{"compound": "Pb5 S2 Se1 Te2", "space_group": "I4mm", "system": "+2.4% biaxial (110) strain at constant perpendicular cell length", "method": "HSEsol", "theoretical smallest direct gap [eV]": 0.986}
{"compound": "strontium indate", "space_group": "R-3m", "system": "using the SrBi2O4 cell parameters", "method": "M08-HX", "theoretical band gap [eV]": 4.55, "expt.": "unstrained SrIn2O4 (orthorhombic, Pnma): band gap 3.8 eV (powder, UV-vis diffuse reflectance)"}